First-principles data

| compound | symmetry | system | method | result | measured |
|---|---|---|---|---|---|
| La₃Mn₄Sn₄ | Immm, no. 71 | u: 6.0, double counting: following, bands: r2scan, kelvin: 600 | r2SCAN+DMFT at 600 K with U = 6 eV, paramagnetic | DMFT gap in the paramagnetic phase 0.0 eV; largest dynamically screened local magnetic moment along a single axis in the paramagnetic phase (DMFT) 4.49 μB; largest instantaneous local magnetic moment along one axis from DMFT 4.56 μB | - |
| MnGe | P2₁3, no. 198 | - | r2SCAN+DMFT at 600 K with a fixed double counting, paramagnetic | DMFT gap in the paramagnetic phase 0.0 eV; largest instantaneous local magnetic moment along one axis from DMFT 2.64 μB; largest dynamically screened local magnetic moment along a single axis in the paramagnetic phase (DMFT) 1.88 μB | band gap 0 eV (a metal, no gap) |
| CaNi4B | P6/mmm | - | PBEsol+DMFT at 600 K with a fixed double counting, paramagnetic | DMFT gap in the paramagnetic phase 0.0 eV; DMFT mass enhancement 1.55; DMFT Sommerfeld coefficient Cel/T per formula unit 9.0 mJ/(mol K²); largest instantaneous local magnetic moment along one axis from DMFT 1.00 μB; largest dynamically screened local magnetic moment along a single axis in the paramagnetic phase (DMFT) 0.26 μB | - |
| Nb₁₀C₇ | C2/m, no. 12 | - | PBEsol+DMFT at 600 K with a fixed double counting, paramagnetic | DMFT gap in the paramagnetic phase 0.0 eV; DMFT mass enhancement 1.09; DMFT Sommerfeld coefficient Cel/T per formula unit 15.6 mJ/(mol K²); equal-time local moment from DMFT 1.693 μB; long-time μ_loc (DMFT) 0.08 μB | - |